Calculations on the (100) surface of Li5GeP3 (C2/c) with the study of adsorption in HSE06 (starting from r2SCAN's structures) yield a ΔE_S* (HSE06) of -0.58 eV.
Calculations on a Cu₈As(001) slab (Cmcm, orthorhombic) with r2SCAN yield a surface energy σ of 1.19 J m-2.
With r2SCAN, we obtain for Ba₃As₂O₈ (R-3m, rhombohedral) a high-frequency dielectric constant ε∞ (r2SCAN) of 3.29.
Calculations on InBiO₂ (P6₃/mmc, hexagonal) with r2SCAN+rVV10 yield an elongation of the equilibrium crystal shape of 1.2, an equilibrium morphology flatness of 1, a mean surface energy of the equilibrium morphology of 0.97 J m-2, a formation energy of a 5 nm nanoparticle of -1.286 eV atom⁻¹ and a degree of sphericity of the equilibrium crystal habit of 0.94.
With PBEsol, we obtain for W₃Ta₄Ti (Pmmm, orthorhombic) a bulk modulus B0 of 233 GPa.
Calculations on NbMg₂N₃ (Cc, monoclinic) with HSE06 yield a computed minimum direct band gap of 2.79 eV, a computed electronic band gap Eg with SOC included of 2.59 eV, a theoretical density of 4.86 g/cc and an E_compound − E_competing phases of 19 meV/atom.
Calculations on the (011) surface of BaZn2O3 (Immm) with r2SCAN yield an adsorption energy (Ead) of an intact H₂O molecule with the exchange-correlation functional employed of -1.02 eV.
In experiments on SnBi12O20 (I23), the band gap is 2.86 eV (powder, 295 K, diffuse reflectance). Calculations on SnBi₁₂O₂₀ (I23, cubic) with HSE06 yield a computed energy gap of 3.64 eV.
With r2SCAN, we obtain for a neutral vacant nitrogen site in ZrHf₃N₄ (P6₃/mmc, hexagonal) a ΔM_tot per vacancy of 0.00 μ_B.
Calculations on Nb₃Sc₂Ge₃ (Amm2, orthorhombic) with r2SCAN+rVV10 yield a computed energy gap of 0.00 eV.
Calculations on WNi8 (I4/mmm) with r2SCAN yield a maximum magnetic moment on an individual atom of 0.32 μ_B, a saturation magnetic polarisation Js of 0.19 T, an absolute value of the spin polarization at EF of 54 % and an energy of the lowest non-ferromagnetic order relative to the ferromagnetic state of 7 meV per magnetic atom.
With PBEsol, we obtain for Ca3Ni8In4 (P63mc) a formation energy of -0.28 eV atom⁻¹.
Calculations on the (100) surface of AgAuS2 (C2/m) with r2SCAN yield a surface energy σ of 0.14 J m-2.
Calculations on the (111) surface of L12 LuAl3 (Pm-3m) with r2SCAN yield a workfunction of 4.31 eV.
With r2SCAN, we obtain for a Ga₇MnSi₈O₂₈(11-1) slab (P1, triclinic) a surface energy σ of 1.19 J m-2.
Calculations on InCdAgS₃ (C222₁, orthorhombic) with r2SCAN+rVV10 yield a shear modulus of 14 GPa and an E of 40 GPa.